Within r2SCAN+D4, PtIBr [P3m1] is found to have an average volume per atom of 31.5 Å³/atom.

MnCr4VS8 [P2/m] was studied in DFT (r2SCAN), where its average volume per atom equals 17.2 Å³/atom.

As measured, Cs2WBr6 (Fm-3m) has a volume of 34.34 Å³/atom (diffraction). Cs2WBr6 [P4/mmm] was studied in r2SCAN+rVV10, where its average volume per atom equals 33.0 Å³/atom.

Li3Mn3SiAs2 [P-62m] was studied in DFT (r2SCAN), where its average volume per atom equals 15.7 Å³/atom.

Within DFT (r2SCAN), Sc2ON [I41/amd] is found to have an average volume per atom of 11.2 Å³/atom.

Li3CuH5 [P4/mbm] was studied in DFT (r2SCAN), where its average volume per atom equals 8.4 Å³/atom.

Within DFT (r2SCAN), NbFe6Au2Ge4 [P6/mmm] is found to have an average volume per atom of 14.5 Å³/atom.

Within r2SCAN+rVV10, Be13Al [Fm-3c] is found to have an average volume per atom of 8.9 Å³/atom.

TlCuHg2O4 [I4/m] was studied in rev-vdW-DF2, where its average volume per atom equals 17.1 Å³/atom.

Pt4AlSi [P4/nmm] was studied in DFT (r2SCAN), where its average volume per atom equals 15.7 Å³/atom.

Within r2SCAN+U, CoMnF6 [C2] is found to have an average volume per atom of 12.2 Å³/atom.

Within DFT (r2SCAN), SrCaAu2P2 [P63/mmc] is found to have an average volume per atom of 21.9 Å³/atom.

When Cu2O(AsO4) (Pnnm) is measured, the volume is 13.06 Å³/atom (diffraction). Cu2O(AsO4) [C2/m] was studied in DFT (r2SCAN), where its average volume per atom equals 12.4 Å³/atom.

When RbIO4 (I41/a) is measured, the volume is 19.04 Å³/atom (diffraction). Within r2SCAN+rVV10, scheelite-type RbIO4 is found to have an average volume per atom of 18.3 Å³/atom.

Within hybrid DFT (HSE06), NaLi3Cu2N2 [Pmm2] is found to have an average volume per atom of 13.0 Å³/atom.

LiLaSnTe [P4/nmm] was studied in DFT-PBE, where its average volume per atom equals 27.2 Å³/atom.

As measured, FeCl3 (R-3) has a volume of 23.12 Å³/atom (diffraction). FeCl3 [C2/c] was studied in r2SCAN+U+rVV10, where its average volume per atom equals 24.0 Å³/atom.

Rb2Ag2Ni(CN)4 [C2/m] was studied in DFT (r2SCAN), where its average volume per atom equals 19.0 Å³/atom.

HgAu2S2 [C2/c] was studied in r2SCAN+rVV10, where its average volume per atom equals 24.0 Å³/atom.

CsNa2P [P-6m2] was studied in LAK, where its average volume per atom equals 34.3 Å³/atom.

Within vdW-DF3-opt2, LiDyS2 [P63/mmc] is found to have an average volume per atom of 20.7 Å³/atom.

Experimentally, MgB7 (Imma) has a volume of 7.95 Å³/atom (293 K, diffraction). Within DFT-PBE, MgB7 [Cmmm] is found to have an average volume per atom of 8.5 Å³/atom.

Within DFT-PBE, Sm3Zn11 [Immm] is found to have an average volume per atom of 18.5 Å³/atom.

Within r2SCAN+rVV10, Te15Br2Cl2 [C2] is found to have an average volume per atom of 36.2 Å³/atom.